Within PBE, TiRuHfN₃ (space group P3m1) is found to have a ρ of 9.843 g cm⁻³, a mean distance to the closest neighbouring atom of 2.161 Å, a lattice constant a of 3.202 Å, a c of 7.021 Å and an average distance from the Ru site to its 6 nearest neighbors of 2.141 Å. TiCa₂SbO₆ (space group P4/mmm) was studied in PBE, where its ρ equals 4.436 g cm⁻³, its mean distance to the closest neighbouring atom equals 2.116 Å, its lattice constant a equals 4.013 Å, its c equals 8.038 Å and its average distance from the Sb site to its 6 nearest neighbors equals 2.032 Å. Within PBE, Au₂Ge₂Se₅ (space group P-3m1) is found to have a ρ of 7.990 g cm⁻³, a mean distance to the closest neighbouring atom of 2.739 Å, a lattice constant a of 3.957 Å, a c of 14.32 Å and an average distance from the Se site to its 6 nearest neighbors of 2.802 Å. Mg₃S₂Se (space group P3m1) was studied in PBEsol, where its ρ equals 2.524 g cm⁻³, its mean distance to the closest neighbouring atom equals 2.465 Å, its lattice constant a equals 4.065 Å, its c equals 19.86 Å and its average distance from the Mg site to its 4 nearest neighbors equals 2.488 Å. Within PBE, R8 Si is found to have a ρ of 2.550 g cm⁻³, a mean distance to the closest neighbouring atom of 2.368 Å, a lattice constant a of 9.459 Å, a c of 5.664 Å and a shortest Si nearest-neighbor distance of 2.363 Å. Experiment gives Si (amorphous) a density of 2.32 g/cm³ (300 K). Within PBEsol, Zr₃TiO₈ (space group P2/m) is found to have a ρ of 5.139 g cm⁻³, a mean distance to the closest neighbouring atom of 2.033 Å, a lattice constant a of 4.776 Å, a b-axis length of 3.179 Å, a c of 9.568 Å and a conventional unit-cell parameter β of 90.39 deg. Within r²SCAN, Mg2Hg2STe3 (space group Pmm2) is found to have a ρ of 5.649 g cm⁻³, a mean distance to the closest neighbouring atom of 2.655 Å, a lattice constant a of 4.525 Å, a b-axis length of 9.066 Å, a c of 6.195 Å and an average distance from the Hg site to its 4 nearest neighbors of 2.787 Å. SnSiO₄ (space group P2) was studied in PBEsol, where its ρ equals 3.933 g cm⁻³, its mean distance to the closest neighbouring atom equals 1.716 Å, its lattice constant a equals 5.752 Å, its b-axis length equals 4.987 Å, its c equals 9.313 Å and its conventional unit-cell parameter β equals 91.78 deg. Within PBE, TlMgH₃ (space group Pm-3m) (+3% biaxial strain in the (110) plane) is found to have a ρ of 5.571 g cm⁻³, a mean distance to the closest neighbouring atom of 2.203 Å, a minimum distance from Tl to its nearest neighbors of 2.822 Å, a distance from Tl to its farthest first-shell neighbor of 2.942 Å and a (110) out-of-plane strain of -1.187 %. PbTiBa₂O₆ (space group P4mm) was studied in PBEsol, where its ρ equals 7.237 g cm⁻³, its mean distance to the closest neighbouring atom equals 2.141 Å, its lattice constant a equals 5.799 Å, its c equals 4.269 Å and its average distance from the Pb site to its 6 nearest neighbors equals 2.152 Å. Within r²SCAN, TiSnBa₂O₆ (space group P4mm) (started as Pm) is found to have a ρ of 6.567 g cm⁻³, a mean distance to the closest neighbouring atom of 2.142 Å, a lattice constant a of 5.731 Å, a c of 4.136 Å and a shortest Sn nearest-neighbor distance of 2.062 Å. Within LDA, rock-salt CrN (space group Fm-3m) (remark: not the ground state) is found to have a ρ of 6.886 g cm⁻³, a mean distance to the closest neighbouring atom of 1.996 Å, a lattice constant a of 3.993 Å and an average distance from the Cr site to its 6 nearest neighbors of 1.996 Å. Experimentally, CrN (Fm-3m) has a density of 6.14 g/cm³ (fcc) and a = 4.15 Å (cubic rock salt, 300 K). LiHTaNbO₆ (space group R3) was studied in PBEsol, where its ρ equals 6.584 g cm⁻³, its mean distance to the closest neighbouring atom equals 1.750 Å, its lattice constant a equals 4.841 Å, its c equals 14.09 Å and its average distance from the H site to its 6 nearest neighbors equals 2.164 Å. Within PBE, HfTaNb4N6 (space group P3m1) is found to have a ρ of 10.18 g cm⁻³, a mean distance to the closest neighbouring atom of 2.235 Å, a lattice constant a of 2.977 Å, a c of 17.33 Å and an average distance from the Hf site to its 6 nearest neighbors of 2.288 Å. Within r²SCAN, beta-pyrochlore Os₂CsO₆ (-3% biaxial strain in the (001) plane) is found to have a ρ of 7.941 g cm⁻³, a mean distance to the closest neighbouring atom of 2.027 Å, a minimum distance from Os to its nearest neighbors of 1.886 Å, a distance from Os to its farthest first-shell neighbor of 1.909 Å and a (001) out-of-plane strain of 2.367 %. Sn₂C₃Si₃ (space group R3m) was studied in PBE, where its ρ equals 4.658 g cm⁻³, its mean distance to the closest neighbouring atom equals 2.023 Å, its lattice constant a equals 3.227 Å, its c equals 42.42 Å and its average distance from the C site to its 4 nearest neighbors equals 1.997 Å. V₃HfN₄ (space group P4/mmm) was studied in PBEsol, where its ρ equals 8.501 g cm⁻³, its mean distance to the closest neighbouring atom equals 2.022 Å, its lattice constant a equals 2.996 Å, its c equals 8.430 Å and its average distance from the V site to its 6 nearest neighbors equals 2.107 Å. L12 Al₃Sc (-1.5% biaxial strain in the (001) plane) was studied in PBE, where its ρ equals 3.091 g cm⁻³, its mean distance to the closest neighbouring atom equals 2.860 Å, its minimum distance from Sc to its nearest neighbors equals 2.860 Å, its distance from Sc to its farthest first-shell neighbor equals 2.892 Å and its (001) out-of-plane strain equals 0.706 %. Experiment gives unstrained Al3Sc (Pm-3m) a density of 3.032 g/cm³ (X-ray density). Mo₃B (space group Cmcm) was studied in PBE, where its ρ equals 9.347 g cm⁻³, its mean distance to the closest neighbouring atom equals 2.329 Å, its lattice constant a equals 3.145 Å, its b-axis length equals 9.209 Å, its c equals 7.327 Å and its average distance from the Mo site to its 2 nearest neighbors equals 2.336 Å. HfSi₃C₂Ge₂ (space group Amm2) was studied in PBEsol, where its ρ equals 5.556 g cm⁻³, its mean distance to the closest neighbouring atom equals 2.047 Å, its lattice constant a equals 3.778 Å, its b-axis length equals 6.142 Å, its c equals 11.13 Å and its average distance from the Hf site to its 2 nearest neighbors equals 2.124 Å. NaSb (space group F-43m) was studied in r²SCAN, where its ρ equals 2.868 g cm⁻³, its mean distance to the closest neighbouring atom equals 3.008 Å, its lattice constant a equals 6.947 Å and its shortest Na nearest-neighbor distance equals 3.008 Å. When NaSb (P21/c) is measured, the density is 4.03 g/cm³ (X-ray). NbYO₄ (space group I-4m2) was studied in PBEsol, where its ρ equals 4.682 g cm⁻³, its mean distance to the closest neighbouring atom equals 2.007 Å, its lattice constant a equals 3.992 Å, its c equals 10.94 Å and its average distance from the Y site to its 6 nearest neighbors equals 2.247 Å. Experimentally, NbYO4 (C2/c) has a density of 5.52 g/cm³. Within PBEsol, BeCd₅Se₆ (space group P-3m1) is found to have a ρ of 6.917 g cm⁻³, a mean distance to the closest neighbouring atom of 2.732 Å, a lattice constant a of 3.872 Å, a c of 19.32 Å and an average distance from the Be site to its 6 nearest neighbors of 2.572 Å. Within r²SCAN, SiGa (space group P6₃mc) is found to have a ρ of 3.831 g cm⁻³, a mean distance to the closest neighbouring atom of 2.369 Å, a lattice constant a of 3.714 Å and a shortest Ga nearest-neighbor distance of 2.369 Å.